Computed values

MACE-MPA-0 (machine-learned potential) run on HfZr₂CN₂ [P3m1, trigonal] finished: elastic stiffness constant C44 = 177.3 GPa, Poisson's ratio (Hill) = 0.241, polycrystalline longitudinal sound velocity = 7.255 km/s, transverse sound velocity v_t of the polycrystalline aggregate = 4.236 km/s, Θ_D (elastic) = 606.3 K
GFN1-xTB (tight binding) run on Ga₂PAs [P3m1, trigonal] finished: elastic stiffness constant C44 = 27.88 GPa, Poisson's ratio (Hill) = 0.271, estimated Vickers hardness (empirical correlation) = 5.155 GPa, polycrystalline longitudinal sound velocity = 4.974 km/s, transverse sound velocity v_t of the polycrystalline aggregate = 2.787 km/s, Θ_D (elastic) = 323.9 K
PET-OMAD-S (machine-learned potential) run on Pb2SSe [P4/mmm] finished: elastic stiffness constant C44 = 11.15 GPa
GGA-PBE run on fcc Pt finished: elastic stiffness constant C44 = 75.29 GPa, Poisson's ratio (Hill) = 0.385, polycrystalline longitudinal sound velocity = 4.069 km/s, transverse sound velocity v_t of the polycrystalline aggregate = 1.759 km/s, Θ_D (elastic) = 236.5 K [experiment: C44 = 76.5 GPa (single crystal, 300 K), Poisson's ratio = 0.39 (298 K), longitudinal speed of sound = 3.96 km/s (298 K), transverse speed of sound = 1.747 km/s (cubic, 0 K), Debye temperature = 229 K]